Computed values

Formula, Space group, Case, Method, Remark, Result, measured
ZrNi, -, "(010) film, about 15 Å thick, with Ti for the outermost Zr", DFT-PBEsol, -, mean nearest-neighbour distance 2.551 angstrom; z_max − z_min of the atomic positions 12.01 angstrom; nearest-neighbour distance from a substitution site to the rest of the slab 2.454 angstrom, -
W3Re, "Pm-3n, #223", -, DFT-PBEsol, -, E_form 0.03 eV per atom, -
Li2TaNbO6, "R3, #146", -, DFT-r2SCAN, -, arithmetic mean of the Voigt and Reuss shear moduli 79.38 GPa; Young's modulus (Voigt–Reuss–Hill average) 196.6 GPa; elastic stiffness constant C11 223.0 GPa; elastic stiffness constant C12 59.08 GPa; elastic stiffness constant C13 76.56 GPa; elastic stiffness constant C33 262.6 GPa, -
beta-Nb2N, P-31m, -, DFT-PBE, -, N(E) within ~0.4 eV of EF 0.417 states/eV per atom, -
MgTaVO6, Amm2, -, DFT-r2SCAN, -, compression modulus 65 GPa, -
CdSnS2 (110) surface, "P4/mmm, #123", 11.1 Å slab, DFT-PBE, -, computed band-gap energy 0.00 eV, -
Sc2InAlO6, "R3, #146", "V_In×, 40-site supercell", DFT-PBE, -, average nearest-neighbor outward relaxation at the defect site 0.164 angstrom; maximum host-atom displacement 0.334 angstrom, -
antifluorite Na2S, -, -, DFT-PBEsol, -, cell length a 6.491 angstrom; crystallographic density Dx 1.896 g/cm3; mean nearest-neighbour distance 2.811 angstrom; mean interatomic distance between sulfur and its 8 nearest neighbouring atoms 2.811 angstrom, "a = 6.526 Å (antifluorite), density 1.86 g/cm³ (printed as specific gravity)"
Sc2GaN3 (10-10) surface, "P-3m1, #164", 10.8 Å slab, DFT-PBE, -, electron affinity (EA) 3.21 eV, -
Hf2NP (11-20) surface, "R-3m, #166", 6.8 Å slab, DFT-PBE, -, workfunction 3.80 eV, -
GeSiCSn, P3m1, -, DFT-PBE, -, cell length a 3.748 angstrom; unit-cell parameter c 6.237 angstrom, -
LaAsI6, "R3, #146", -, PBE+D3(BJ), -, cell volume per atom 40.9 Å3/atom, -
CdZn2Se3 (10-10) surface, "P63mc, #186", 3.5 Å slab, HSE06@PBE, -, computed band-gap energy 2.85 eV, -
orthorhombic TlI, -, "freestanding sheet, layer count 4", HSE06@PBE, -, computed band-gap energy 2.65 eV, "bulk TlI (Cmcm): band gap 2.87 eV (single crystal, 2 K, polarised reflectance)"
AlNO4 (100) surface, "P21, #4", 7.8 Å slab, DFT (LDA), -, electron affinity (EA) 6.15 eV, -
monoclinic InGaO3, -, -, DFT-PBEsol, -, cell volume per atom 12.4 Å3/atom, InGaO3 (P63/mmc): volume 11.42 Å³/atom (diffraction)
BeMgO2 (11-20) surface, "P3m1, #156", 7.6 Å slab, DFT-PBEsol, -, ionization potential (IP) 5.38 eV, -
orthorhombic CaH2, -, "F_i×, 24-site supercell", PW91, doubtful, computed largest eigenvalue gap in the neighborhood of the Fermi level 1.410 eV; computed gap between the highest occupied and lowest unoccupied levels 0.292 eV, -
Ti4CN (100) surface, "I-4m2, #119", 4.2 Å slab, DFT (LDA), -, N(E) within ~0.2 eV of EF 0.806 states/eV per atom, -
In2Ga3PAs4, "Cm, #8", "Fe_Ga (site 2 of 3), 1/9 substitution", DFT-r2SCAN, -, net spin magnetization integrated over the cell 5 μB; maximum atom-resolved spin moment 3.585 μB, -
MoO3-II, -, "freestanding sheet, layer count 2", PBE0@PBE, -, ionization potential (IP) 9.96 eV, MoO3 (Pnma): ionisation energy 9.5 eV
AgCuZn3 (11-20) surface, "P3m1, #156", 4.2 Å slab, DFT-PBE, doubtful, N(E) within ~0.2 eV of EF 0.440 states/eV per atom, -
Mo2S3Se, "C2/m, #12", "freestanding sheet, layer count 2", DFT-r2SCAN, -, electron affinity (EA) 4.47 eV, -
Mo2TaNbO8, Cmm2, -, DFT (LDA), -, cell volume per atom 11.1 Å3/atom, -